Simulation summary

At the r2SCAN level, InMnScTe₃ (space group Pnma) shows a Weiss constant θ of -812 K.
At the r2SCAN level, Cu₂O₄Pd (space group P-1) shows a formation enthalpy of -0.56 eV/atom.
At the r2SCAN level, Bi₃Ga₃Sc₁₀ (space group P-62m) shows a magnetization M of 0.05 Bohr magnetons per atom.
At the r2SCAN shifted to the HSE06 gap level, Rb2RhNp3O12 (space group P-1) shows a computed absorption onset energy minus bandgap of 0.11 eV, a threshold energy for direct absorption of 10 per micrometer of 2.78 eV, an α_dir(589 nm) of 0.45 per μm and a photovoltaic efficiency limit of a 0.5 μm film from direct optical transitions of 22.8 %.
At the r2SCAN level, Ca2AmSbO6 (space group Pc) shows an average volume per atom of 13.4 A^3/atom.
According to r2SCAN+rVV10, the 119Sn Mössbauer spectrum of SnS2 (space group R-3m) has a δ(Sn) relative to CaSnO₃ or SnO₂ of 1.07 mm/s, a quadrupole splitting (QS) at the Sn site of -0.09 mm/s, a Sn-site Vzz of 1.07 ×10²¹ V/m² and a ηQ(Sn) of 0.00.
At the r2SCAN+rVV10 level, CsScSe₅U (space group Cmcm) shows a Cs 5p orbital occupancy per atom of 6.0, a cesium 5p band centre (filled states only, valence band top at zero) of -8.45 eV, a Sc 3d orbital occupancy per atom of 1.6, a U 6d orbital occupancy per atom of 2.4, a U 5f orbital occupancy per atom of 2.9 and a uranium 5f band centre (filled states only, valence band top at zero) of -0.58 eV.
At the r2SCAN level, MnS₂Zr₆ (space group P-62m) shows a Mn-site Vzz of 0.67 ×10²¹ V/m², a ηQ(Mn) of 0.78, a Mn NQCC (absolute value) of 5.31 MHz, a highest ν_NQR(Mn) of 1.46 MHz, a S-site Vzz of -1.53 ×10²¹ V/m² and a ηQ(S) of 0.09.
At the r2SCAN level, La₈Sr (space group I4/mmm) shows a Bader partial charge averaged over Sr sites of 0.98 e and a Bader partial charge averaged over La sites of -0.12 e.
According to r2SCAN, CSn₃Zr₅ (space group P6₃/mcm) has a Zr 4d orbital occupancy per atom of 3.1, a barycentre of the filled part of the Zr 4d band referenced to the Fermi energy of -2.09 eV, a Sn 5s orbital occupancy per atom of 1.3, a barycentre of the filled part of the Sn 5s band referenced to the Fermi energy of -7.92 eV, a Sn 5p orbital occupancy per atom of 3.0 and a barycentre of the filled part of the Sn 5p band referenced to the Fermi energy of -2.69 eV.
According to r2SCAN, Pd₅SbTl (space group P4/mmm) has an ε2^inter(3 eV) of 9.5 and an ε2^inter(5 eV) of 5.1.
According to r2SCAN, AgPt₄ (space group I4/mmm) has a magnetization of 0.18 T and a Fermi-level spin polarization of -21 %.
At the r2SCAN+rVV10 level, Ba3Zr2S7 (space group I4/mmm) shows an average volume per atom of 26.6 A^3/atom. When it is measured, the volume is 26.55 Å³/atom (295 K, diffraction).
According to r2SCAN+U, CrO₉Sb₂Sr₃ (space group P-3m1) has a logarithmic volume derivative of the magnetic moment of 0.07 and a K of 159 GPa.
According to r2SCAN, GaIn₂Ir₂ (space group Ibam) has an avg. Bader vol. (Ir) of 21.2 Å3, an avg. Bader vol. (In) of 17.4 Å3 and an avg. Bader vol. (Ga) of 13.2 Å3.
At the r2SCAN level, GaF3 (space group Pnma) shows an a-axis electron effective mass of 0.50 m0, an electron effective mass me* along the b direction of 0.51 m0 and a c-axis electron effective mass of 0.53 m0.